DFT results

At the PBE+D3(BJ) level, MgGeN2 (space group P3m1) (+1% biaxial strain in the (0001) plane, other dimensions held) shows an energy relative to the unstrained cell of 2.396 meV/atom and a mean in-plane stress, positive in tension of 3.328 GPa.
At the DFT-PBEsol level, ZnMg3F8 (space group Pmmm) shows a mean electron effective mass of 0.55 m_e.
At the DFT (LDA) level, Zr2SrBaO6 (space group Amm2) shows a volume of 14.0 Å³/atom.
According to DFT-PBE, MnPdTe2 (space group P-3m1) (-0.5% uniaxial strain along [0001]) has a net magnetic moment of 0.87 μB/atom.
According to DFT (LDA), a freestanding sheet of ZrS2 (+4% uniaxial strain along a shortest lattice vector) has an ionization energy of 6.47 eV.
According to DFT-r2SCAN, Nb3AsP2 (space group Cm) (Cm order with 25% unlike pairs) (remark: doubtful: it includes the strain energy of another functional's geometry) has an energy relative to the Cm order with 50% unlike pairs of -3.057 meV/atom.
At the DFT (LDA) level, PbTe (space group P6_3/mmc) (remark: without LO-TO splitting) shows a highest zone-center phonon frequency of 111 cm-1. Experimentally, PbTe (Fm-3m) has a highest zone-centre phonon of 31.69 cm⁻¹ (300 K, zone-centre TO phonon).
At the DFT-r2SCAN level, rutile (TiO2) (-2.4% uniaxial strain along [001]) (remark: without LO-TO splitting) shows a highest zone-center phonon frequency of 817 cm-1. In experiments on unstrained TiO2 (P42/mnm), the highest zone-centre phonon is 828 cm⁻¹ (300 K, polarised Raman).
According to DFT (LDA), W3Mo5N8 (space group Pmm2) (Pmm2 order with 31% unlike pairs) has a volume of 9.7 Å³/atom.
According to LAK, Heusler GaNi2Ti (on the lattice of TiNi2Al) has a density of states within about 0.2 eV of the Fermi level of 0.778 states/eV per atom, a mean Fermi velocity of 3.027 10⁵ m/s, a spin polarisation near the Fermi level of -2.72 % and a largest spin moment on one atom of 0.131 μB.
According to optB88-vdW, defect chalcopyrite ZnGa2Se4 (space group I-4) (+2.25% shear strain between [110] and [001]) has a calculated smallest direct gap of 1.230 eV. In experiments on unstrained ZnGa2Se4 (defect chalcopyrite, I-4), the band gap is 2.2 eV (298 K, approximate).
According to DFT (LDA), MoWO6 (space group P4cc) (remark: doubtful) has a hole mass (harmonic mean over directions) of 1.394 m_e.
According to PBE+D2, AlIn3O6 (space group R3) (-2.4% biaxial strain in the (0001) plane) has a calculated smallest direct gap of 2.075 eV.
At the DFT-r2SCAN level, GaAlIn2Sb3As (space group Cm) shows a formation energy of -0.28 eV/atom.
According to DFT-PBEsol, Au4CuIn2Sn (space group Pmm2) has a lattice constant a of 3.385 Å, a lattice constant b of 4.340 Å, a lattice constant c of 10.55 Å, a density of 12.86 g/cm³ and a mean distance to the nearest neighbour of 2.759 Å.
At the PET-OMat-S (machine-learned potential) level, cubic ZnS shows a volume of 20.2 Å³/atom. Experimentally, ZnS (F-43m) has a volume of 19.09 Å³/atom (diffraction).
At the DFT-PBE level, Ge2SbNbO6 (space group Amm2) shows a calculated band gap of 1.66 eV.
At the DFT-PBEsol level, merenskyite (PdTe2) shows a density of states within about 0.2 eV of the Fermi level of 0.488 states/eV per atom and a mean Fermi velocity of 6.800 10⁵ m/s.
At the TPSS level, MnPdPtCo (space group P4mm) shows a volume of 13.6 Å³/atom.
At the PET-MAD-S 1.6 (machine-learned potential) level, Sc3BN4 (space group Pm) shows a formation energy of -1.50 eV/atom.
At the DFT-PBEsol level, Sn3In2Ag2Au3 (space group Pm) (at 6 GPa) shows a calculated band gap of 0.00 eV.
At the DFT-PBEsol level, Ga6P5As (space group P-4m2) (-0.5% uniaxial strain along [100]) shows a lattice constant c of 16.44 Å, a density of 4.391 g/cm³, a mean distance to the nearest neighbour of 2.361 Å, a shortest distance from As to its first shell of neighbours of 2.417 Å, a longest distance from As to its first shell of neighbours of 2.420 Å and a mean transverse strain of 0.108 %.
According to revPBE+D3(BJ), HgPbSe2 (space group R3m) has a mean electron effective mass of 0.94 m_e.
According to DFT-PBE, AuPd2 (space group Immm) (+4.5% shear strain between [100] and [010]) (remark: without LO-TO splitting) has a highest zone-center phonon frequency of 175 cm-1.